First-principles data

At the GW (G0W0 from PBE) level, rock-salt NaBr [Fm-3m] (+4.5% biaxial strain in the (001) plane) shows a calculated band gap of 6.34 eV. In the lab, unstrained NaBr (rock-salt, Fm-3m) shows a band gap of 7.5 eV (approximate). At the PBE+D3(BJ) level, PdSbI [Pca21] (-4.5% biaxial strain in the (001) plane) shows a density of electronic states g(E) within roughly 0.4 eV on either side of the Fermi level of 0.479 states/eV per atom and a mean in-plane stress (negative in compression) of -3.626 GPa. At the PW91 level, Ni [Im-3m, no. 229] shows a density of electronic states g(E) within roughly 0.2 eV on either side of the Fermi level of 1.693 states/eV per atom, an avg. Fermi velocity vF of 2.630 10⁵ m/s, a spin polarisation near the Fermi level of -65.58 % and a largest local magnetic moment (spin contribution) of 0.579 μ_B. When Ni (Fm-3m) is measured, the ordered moment is 0.62 μB (for Ni, neutron scattering). According to PBEsol, In4GaAlP6 [Cm, no. 8] (uniaxial strain ε = -3% along [100]) has a maximum first-shell P–neighbour separation r_max of 2.527 angstrom and a ⟨ε⊥⟩ of 1.050 %. According to PBEsol+D3(BJ)+U, stannite Cu2ZnGeS4 [I-42m] has a calculated band gap of 1.17 eV. Measurements on Cu2ZnGeS4 (I-42m) find a band gap of 2.25 eV (stannite, 300 K, direct). According to PBEsol, Sr2TiSnO6 [P4/mmm] (remark: doubtful) has a conduction-band effective mass of 1.79 m0. According to r2SCAN, iridarsenite (IrAs2) has a conduction-band effective mass of 1.17 m0. According to LDA, diamond cubic Si [Fd-3m] (at 1.5 GPa) has a polycrystalline Poisson's ratio ν (Hill average) of 0.244, a speed of sound (longitudinal, polycrystalline) of 8.848 km/s, a shear sound speed (polycrystalline) of 5.147 km/s and a θD from elastic constants of 632.0 K. In the lab, Si (Fd-3m) at ambient pressure shows a Poisson's ratio of 0.27 (single crystal, in (100) plane) and a longitudinal speed of sound of 8.95 km/s (298 K, isotropic average from elastic moduli). In the lab, Si (cubic, Fd-3m) at ambient pressure shows a transverse speed of sound of 5.3 km/s. In the lab, Si (diamond type, Fd-3m) at ambient pressure shows a Debye temperature of 625 K. At the LDA level, ThSi [P63/mmc, no. 194] (uniaxial strain ε = -3% along [0001]) (remark: doubtful) shows a density of electronic states g(E) within roughly 0.2 eV on either side of the Fermi level of 0.447 states/eV per atom and a ΔE vs. the undeformed cell of 17.67 meV atom⁻¹. At the PBEsol level, ordered Ga0.375Al0.625N [Cm, no. 8] (-1.5% biaxial (001) strain at constant perpendicular cell length) shows a mh* (harmonic average over directions) of 0.649 m0, a ΔE vs. the undeformed cell of 7.544 meV atom⁻¹ and a mean in-plane stress (negative in compression) of -7.487 GPa. At the rVV10 level, zincblende BP [F-43m, no. 216] shows a crystallographic density Dx of 2.902 g/cc, a ⟨dNN⟩ of 1.980 angstrom, a lattice constant a of 4.573 angstrom and a shortest interatomic distance involving B of 1.980 angstrom. In experiments on BP (F-43m), the density is 2.9 g/cm³ and a = 4.538 Å. According to LDA, BaMn2As2 [I4/mmm, no. 139] (-0.5% (001) biaxial strain) (remark: doubtful) has a density of electronic states g(E) within roughly 0.2 eV on either side of the Fermi level of 0.410 states/eV per atom.